β-gallium monosulfide (P63/mmc) (+1.5% axial strain along [1-100] at fixed cross-section) was studied in HSE06@PBE, where its calculated band gap equals 2.17 eV. Experimentally, unstrained GaS (beta polytype, hexagonal, P63/mmc) has a band gap of 2.59 eV (77 K).

Within DFT-PBE, NbTa2TiC4 (P2/m) (uniaxial strain ∥ [010]: -0.8%) is found to have a longest distance from C to its first shell of neighbours of 2.240 Å and a mean transverse strain of 0.175 %.

Within DFT-HSE06, a two-dimensional crystal of ZrSSe (remark: doubtful) is found to have an ionization potential of 6.30 eV.

Hf2SrCaO6 (Pmm2) was studied in DFT-r2SCAN, where its formation energy equals -3.57 eV per atom.

Within DFT-PBEsol, AlGaSb2 (Cm) is found to have a volume of 29.0 Å³ per atom.

Zr6C5 (C2/m) was studied in DFT (LDA), where its density of states within about 0.4 eV of the Fermi level equals 0.300 states/eV per atom.

Within BLYP, diiron silicide (P63/mmc) (in the Fe2Ge lattice) is found to have a net magnetic moment of 1.13 μB per atom.

cobalt metal (Fm-3m) (+1.5% axial strain along [111] at fixed cross-section) was studied in DFT (LDA), where its density of states within about 0.2 eV of the Fermi level equals 1.259 states/eV per atom, its mean Fermi velocity equals 3.468 10⁵ m/s, its spin polarisation near the Fermi level equals -54.97 %, its largest spin moment on one atom equals 1.503 μB, its energy relative to the unstrained cell equals 3.716 meV/atom and its uniaxial stress, positive in tension equals 7.049 GPa. Experiment gives Co (cubic close-packed (fcc), nanocrystalline, Fm-3m) an ordered moment of 1.8 μB (film, 21.6 nm, for Co, 300 K, SQUID magnetometry).

CaSrF4 (Imma) was studied in DFT (LDA), where its formation energy equals -4.38 eV per atom.

Mg3ZnS4 (Pm-3m) (-2.25% biaxial strain in the (001) plane) was studied in RPBE, where its energy relative to the unstrained cell equals 9.018 meV/atom and its mean in-plane stress, positive in tension equals -3.667 GPa.

Within DFT (LDA), Ge3ZrHf2O9 (P4/mmm) is found to have a hole mass (harmonic mean over directions) of 1.605 m_e.

Ti2CaBaO6 (I-42m) ((100)-plane biaxial strain: +3.6%) was studied in DFT-PBEsol, where its mean in-plane stress, positive in tension equals 11.63 GPa.